| formula | space group | system | method | remark | result | experiment |
|---|---|---|---|---|---|---|
| ZrMo2O8 | - | ultrathin sheet, isotropic in-plane strain of +2% | PBE | - | electron band mass 0.65 m_e | - |
| 3R-MoS2 | - | biaxially strained by -1% in the (0001) plane | HSE06@PBE | - | calculated direct gap E_g,dir 2.564 eV | - |
| cubic PdIn | #221 | - | PBE | doubtful | mass per unit volume 10.23 g/cm3 | - |
| hexagonal MoRu | #187 | - | rSCAN | - | density of electronic states g(E) within roughly 0.2 eV on either side of the Fermi level 0.854 states/eV per atom; mean Fermi speed 5.179 10⁵ m/s | - |
| monoclinic Mn4Ir3RhSi4 | #6 | under uniaxial strain of -0.8% in the [010] direction | PET-OMat-S (machine-learned potential) | - | E(ε) − E(0) 0.546 meV atom⁻¹; uniaxial stress (tension positive) -1.537 GPa | - |
| cubic Li3Ge | #225 | - | revPBE+D3(BJ) | - | average volume per atom 13.2 Å3/atom | - |
| cubic Sc3LuN | #221 | - | PBE | - | average volume per atom 19.6 Å3/atom | - |
| orthorhombic Nb2Ti3N5 | #71 | - | LDA | - | density of electronic states g(E) within roughly 0.2 eV on either side of the Fermi level 0.434 states/eV per atom | - |
| orthorhombic NaIO2F2 | #63 | biaxially strained by +1.2% in the (010) plane | PET-MAD-S 1.6 (machine-learned potential) | - | average volume per atom 15.8 Å3/atom | unstrained NaIO2F2 (Cmcm): volume = 15.43 Å³/atom (293 K, diffraction) |
| monoclinic CaMg2Al2 | #8 | - | PET-OMat-S (machine-learned potential) | - | average volume per atom 24.5 Å3/atom | - |
| hexagonal CdS | #186 | - | r2SCAN | - | average volume per atom 25.5 Å3/atom | CdS (F-43m): volume = 24.81 Å³/atom (diffraction) |
| rhombohedral InGaCdO4 | #160 | with the lattice vectors of InGaZnO4 | PBEsol | without LO-TO splitting | highest Γ-point phonon frequency 708 cm^-1 | - |
| spinel Co3O4 | - | +1.5% [001] uniaxial strain, lateral dimensions fixed | PET-MAD-S 1.6 (machine-learned potential) | - | E(ε) − E(0) 1.727 meV atom⁻¹; uniaxial stress (tension positive) 4.134 GPa | - |
| monoclinic Fe3Pt5 | #6 | - | EAM (force field) | - | average volume per atom 13.4 Å3/atom | - |
| cubic Ag2O | - | biaxially strained by -0.5% in the (001) plane | HSE06 | - | calculated E_gap 1.23 eV | Ag2O (Pn-3m): optical gap = 1.34 eV (roughly, from a Tauc plot that assumes an indirect gap, at an unstated temperature, by diffuse reflectance, on a powder) |
| CsCl-type RuZr | - | - | LAK | - | density of electronic states g(E) within roughly 0.2 eV on either side of the Fermi level 0.226 states/eV per atom; mean Fermi speed 6.815 10⁵ m/s | - |
| monoclinic ordered Sn0.5Si0.5O2 | #5 | biaxially strained by -3% in the (100) plane | HSE06@PBE | - | calculated direct gap E_g,dir 4.685 eV | - |
| cubic SnTe2 | #227 | biaxially strained by -3% in the (001) plane | LDA | - | density of electronic states g(E) within roughly 0.4 eV on either side of the Fermi level 0.614 states/eV per atom; ⟨σ_∥⟩ (tension positive) -1.614 GPa | - |
| orthorhombic HfTi2SiO8 | #47 | at a pressure of 5 GPa | SevenNet-0 (machine-learned potential) | - | average volume per atom 10.4 Å3/atom | - |
| As | - | sheet, +2% biaxial strain in its plane | PBE+D3 | doubtful | E(ε) − E(0) 6.682 meV atom⁻¹ | - |
| trigonal In2AlP3 | #156 | biaxially strained by -1% in the (11-20) plane | GW (G0W0@PBE) | - | calculated direct gap E_g,dir 1.751 eV | - |
| tetragonal Hf2GeSiO8 | #82 | - | PBEsol | doubtful | c lattice constant 10.41 angstrom; Hf-site bond length averaged over the 8 nearest neighbours 2.178 angstrom | - |
| AuBr | - | ultrathin sheet | PBEsol | - | ionization energy 5.85 eV | - |
| tetragonal ordered Sn0.25Si0.25Ge0.5 | #115 | - | RPBE | - | formation enthalpy 0.08 eV/atom | - |
| tetragonal Pb3ZrTi2O9 | #99 | - | PBE | - | formation enthalpy -2.35 eV/atom | - |
| hexagonal Na2MgSn | #194 | biaxially strained by -3% in the (0001) plane | PET-OMat-S (machine-learned potential) | without LO-TO splitting | highest Γ-point phonon frequency 258 cm^-1 | - |
| MnGeO3 ilmenite | - | under uniaxial strain of -2.4% in the [0001] direction | r2SCAN | - | net magnetization 0.00 μB/atom | - |
| AgO | P42/mmc | +1.5% biaxial strain in the (001) plane | PET-OMat-S (machine-learned potential) | - | E(ε) − E(0) 1.640 meV atom⁻¹; ⟨σ_∥⟩ (tension positive) 1.146 GPa | - |
| rhombohedral Zr2PtNiSn2 | #160 | under uniaxial strain of +3% in the [1-100] direction | r2SCAN | doubtful | electron band mass 0.93 m_e | - |
| alpha-LiAlO2 | #166 | biaxially strained by +2% in the (0001) plane | SevenNet-0 (machine-learned potential) | - | lowest q = 0 optical phonon frequency ν_opt (minus sign if imaginary) 207.2 cm^-1 | - |
| trigonal In3PSb2 | #156 | - | PBEsol | - | average volume per atom 31.4 Å3/atom | - |
| In4Te2SeS | Pm | - | MACE-MPA-0+D3(BJ) (machine-learned potential) | - | average volume per atom 31.7 Å3/atom | - |